DFT results

At the DFT (PBE) level, GaYN₂ (P4̄m2) (remark: without LO-TO splitting) shows a highest optical phonon frequency at Γ of 583 1/cm.
According to r2SCAN meta-GGA, Al₃GaN₄ (Cm) has a computed minimum direct band gap of 3.916 eV. In experiments on Al0.75Ga0.25N (alloy, wurtzite, P63mc), the band gap is 5.25 eV (film, 300 K, deep-UV photoluminescence).
According to HSE06@PBE, NbTaRb₂O₆ (P4/mmm) (+1.8% shear deformation between [110] and [001]) has a computed minimum direct band gap of 3.658 eV.
At the PET-OMAD-S (machine-learned potential) level, GaInN₂ (P3m1) shows a Hill shear modulus of 66.52 GPa, a VRH-averaged elastic modulus E of 173.9 GPa, a second-order elastic constant C11 of 240.0 GPa, a second-order elastic constant C12 of 108.9 GPa, a second-order elastic constant C13 of 89.33 GPa and a second-order elastic constant C33 of 299.7 GPa.